| Compound | Symmetry | Theory | Shear elastic modulus [GPa] | E-modulus [GPa] | measured |
|---|---|---|---|---|---|
| Ba5P3 | Pnma | r²SCAN+rVV10 | 16 | 41 | - |
| copper iron disulfide (CuFeS2) | I-42d, #122 | DFT (r2SCAN) | 27 | 73 | shear modulus = 26.94 GPa (tetragonal chalcopyrite, ceramic, 300 K, derived from ultrasonic sound velocities), Young's modulus = 69.9 GPa (tetragonal chalcopyrite, ceramic, 300 K, derived from ultrasonic sound velocities) |
| C1 Hf2 N2 Sc1 | P4/nmm, #129 | DFT (r2SCAN) | 195 | 463 | - |
| SrSiN2 | P21/c | r²SCAN+rVV10 | 39 | 104 | - |
| C7 Sc6 Ta2 | C2/m, #12 | DFT (r2SCAN) | 127 | 309 | - |
| BaLa9Al2N8 | P4mm | DFT (r2SCAN) | 45 | 110 | - |
| Ca1 In1 Pb1 Pd1 | Cmc21, #36 | DFT (r2SCAN) | 26 | 69 | - |
| Au1 Ge5 Pt5 Sn1 Ti5 Y1 | Pmm2, #25 | DFT (r2SCAN) | 63 | 164 | - |
| As3 Cs1 Hf2 | P-3m1, #164 | r²SCAN+rVV10 | 40 | 99 | - |
| Fe3Ni5Si | P4/mmm | DFT (r2SCAN) | 86 | 224 | - |
| Ir3 Sr1 Te6 | P-31m, #162 | DFT (r2SCAN) | 13 | 34 | - |
| Hf3 Mo1 O9 | P-1, #2 | DFT (r2SCAN) | 65 | 167 | - |
| B6 Mg1 Ta2 | P6/mmm, #191 | DFT (r2SCAN) | 190 | 448 | - |
| H2 Mg3 Mo2 N8 W2 | P-3m1, #164 | r²SCAN+rVV10 | 136 | 322 | - |
| Cd2 O4 Pb1 | Pbam, #55 | DFT (r2SCAN) | 43 | 117 | - |
| Ge1 Ni8 Si3 V12 | R-3m, #166 | DFT (r2SCAN) | 109 | 277 | - |
| beryllium aluminium oxide (BeAl2O4) | Fd-3m, #227 | DFT (r2SCAN) | 167 | 402 | BeAl2O4 (Pnma): shear modulus = 160 GPa (single crystal, aggregate average of measured single-crystal elastic constants), Young's modulus = 446 GPa |
| Co1 Lu1 P1 | Pnma, #62 | DFT (r2SCAN) | 91 | 226 | - |
| Ge1 In1 Ni3 S2 | R-3m, #166 | DFT (r2SCAN) | 45 | 116 | - |
| MgSc2Ga2O7 | Pm | DFT (r2SCAN) | 80 | 208 | - |
| RbZnGaSb2O8 | P42/m | DFT (r2SCAN) | 49 | 130 | - |
| Zn24S23 | Pm | DFT (LDA) | 36 | 94 | - |
| PtTi5O12 | P21212 | DFT (r2SCAN) | 96 | 254 | - |
| Al1 As2 Ga1 | Pna21, #33 | DFT (r2SCAN) | 45 | 113 | - |